Rb2BeCdAs2 in #115 by DFT-HSE06 => calculated energy gap 1.1 eV
L12 TaIr3, at 6 GPa by PET-MAD-S 1.6 (machine-learned potential) => cell volume per atom 15 Å^3/atom [experiment: TaIr3 (Pm-3m) at ambient pressure: volume 14.70 Å³/atom (diffraction)]
ordered GeAs0.25P0.75 in #107, at 3 GPa by vdW-DF3-opt1 => D(E) averaged from about 0.2 eV below to about 0.2 eV above E_F 0.227 states/eV per atom
LiSc2TaO6 in #146, +1.5% biaxial strain in the (0001) plane by r2SCAN+D3(BJ) => cell volume per atom 12 Å^3/atom
Pt7Sn in #225 by DFT-PBEsol => bulk resistivity at room temperature 23 micro-ohm cm
HfCoZn in Cmcm, -0.75% uniaxial strain along [100] by SevenNet-l3i5 (machine-learned potential) (remark: without LO-TO splitting) => ω_max(Γ) 255 1/cm
CaScAg2Pb2 in #164, on the lattice of CaScCu2Pb2 by DFT-HSE06 => calculated energy gap 0.0 eV
CsO4Br in #216 by PBEsol+D3(BJ) (remark: doubtful) => hole effective mass (harmonic mean over directions) 2.966 m_0